DFT results

PBE+D3(BJ) predicts that CuGaBr4 (space group P2/m) (remark: doubtful: the gap is so narrow that the bands may be inverted) has a directionally averaged hole effective mass (harmonic mean) of 1.919 m_0. PBE+D3 gives CdBiO2Cl (space group P21/m) (remark: doubtful) a directionally averaged hole effective mass (harmonic mean) of 1.464 m_0. r2SCAN+D3(BJ) predicts that PAsO4 (space group Pnma) ((100)-plane biaxial strain: -2%) has a directionally averaged hole effective mass (harmonic mean) of 3.493 m_0, a strain energy per atom of 5.730 meV per atom and an average of the two in-plane principal stresses (tension taken as positive) of -3.438 GPa. TPSS gives Y2ScInN4 (space group Pmmm) (+2.25% [100]/[010] shear strain) a directionally averaged hole effective mass (harmonic mean) of 0.358 m_0, a strain energy per atom of 2.672 meV per atom and a τ_shear of 2.810 GPa. LDA gives ScInAlN3 (space group I4mm) a directionally averaged hole effective mass (harmonic mean) of 0.693 m_0. r2SCAN gives a 2D form of SnGeBi4Te8 a directionally averaged hole effective mass (harmonic mean) of 0.425 m_0. PBEsol predicts that PbSi3C4 (space group P3m1) has a directionally averaged hole effective mass (harmonic mean) of 0.586 m_0, a shear modulus (VRH average) of 130.3 GPa, an isotropic Young's modulus in the Voigt–Reuss–Hill (VRH) scheme of 315.2 GPa, an elastic modulus C11 of 371.3 GPa and an elastic modulus C12 of 96.12 GPa. GLLB-SC gives zirconium oxide (space group P42/nmc) (remark: doubtful) a directionally averaged hole effective mass (harmonic mean) of 1.712 m_0. PBEsol gives Al5InN6 (space group P31m) a directionally averaged hole effective mass (harmonic mean) of 0.674 m_0. PBE predicts that BeLa2Sb2S (space group P-6m2) (remark: doubtful: the gap is so narrow that the bands may be inverted) has a directionally averaged hole effective mass (harmonic mean) of 0.493 m_0. PBE predicts that MgZn2O3 (space group Cmc21) ((001)-plane biaxial strain: -3%) (remark: doubtful) has a directionally averaged hole effective mass (harmonic mean) of 0.761 m_0. PBE predicts that Sc2GaAlO6 (space group Cm) (remark: doubtful) has a directionally averaged hole effective mass (harmonic mean) of 2.536 m_0. PBE predicts that CdZnW2O8 (space group P2) ((100)-plane biaxial strain: +1.6%) (remark: doubtful) has a directionally averaged hole effective mass (harmonic mean) of 1.703 m_0. optB88-vdW gives strontium hydride (space group Pnma) (lattice fixed to that of BaH2) a directionally averaged hole effective mass (harmonic mean) of 2.063 m_0. PBE+D4 predicts that LaLuAl2O6 (space group I-42m) ((001)-plane biaxial strain: -1%) has a directionally averaged hole effective mass (harmonic mean) of 0.975 m_0. PBE gives Al3PAs2 (space group I-4m2) (on the lattice of Ga3PAs2) a directionally averaged hole effective mass (harmonic mean) of 0.265 m_0, a shear modulus (VRH average) of 42.09 GPa, an isotropic Young's modulus in the Voigt–Reuss–Hill (VRH) scheme of 105.3 GPa, an elastic modulus C11 of 134.9 GPa and an elastic modulus C12 of 26.29 GPa. PBE+D3(BJ) predicts that gold monobromide (space group P42/ncm) ((001)-plane biaxial strain: +2.4%) has a directionally averaged hole effective mass (harmonic mean) of 0.661 m_0, a strain energy per atom of 2.157 meV per atom and an average of the two in-plane principal stresses (tension taken as positive) of 0.505 GPa. PW91 predicts that Li2MnV3O8 (space group R3m) (at 8 GPa) (remark: doubtful: the gap is so narrow that the bands may be inverted) has a directionally averaged hole effective mass (harmonic mean) of 1.953 m_0. PBEsol gives CdZnGeO4 (space group Imma) (+1.5% biaxial strain in the (010) plane) (remark: doubtful) a directionally averaged hole effective mass (harmonic mean) of 2.690 m_0. LDA predicts that HgZn3S4 (space group P3m1) ((0001)-plane biaxial strain: -0.75%) has a directionally averaged hole effective mass (harmonic mean) of 0.342 m_0. LDA predicts that Hf2ZrTiO8 (space group P-42m) (remark: doubtful) has a directionally averaged hole effective mass (harmonic mean) of 2.165 m_0. r2SCAN+D4 predicts that Mg3Zn2CdS3Se3 (space group P31m) (+2.4% uniaxial strain along [0001]) has a directionally averaged hole effective mass (harmonic mean) of 0.402 m_0, a strain energy per atom of 3.174 meV per atom and a uniaxial tensile stress (negative in compression) of 1.844 GPa. As measured, unstrained CuAlO2 (delafossite 3R, R-3m) has a hole mass of 0.9 m_e (single crystal, in the basal plane, 300 K, ARPES). PBEsol gives delafossite copper(I) aluminate (space group R-3m) ((0001)-plane biaxial strain: +0.8%) (remark: doubtful) a directionally averaged hole effective mass (harmonic mean) of 2.512 m_0. PBE predicts that BaPSe3 (space group P21/c) (-0.8% uniaxial strain along [001]) has a directionally averaged hole effective mass (harmonic mean) of 1.105 m_0, a strain energy per atom of 0.202 meV per atom and a uniaxial tensile stress (negative in compression) of -0.263 GPa.